{"compound": "Cd5Se4S", "space_group": "R3m", "method": "DFT-r2SCAN", "density [g/cm³]": 5.38, "energy above competing phases [meV/atom]": 6, "cohesive energy [eV/atom]": 2.61}
{"compound": "La2Pd4Al3", "space_group": "Cmce", "method": "DFT-PBEsol", "density [g/cm³]": 7.72, "energy above competing phases [meV/atom]": 20, "states at Fermi level [per eV per atom]": 0.64}
{"compound": "Rh3Sn7", "space_group": "Im-3m", "method": "DFT-r2SCAN", "net moment [μB per atom]": 0.00}
{"compound": "ZrTe", "space_group": "P4/nmm", "experiment": "ZrTe (P-6m2): volume 23.68 Å³/atom (diffraction)", "method": "DFT-r2SCAN", "volume [Å³ per atom]": 26.3}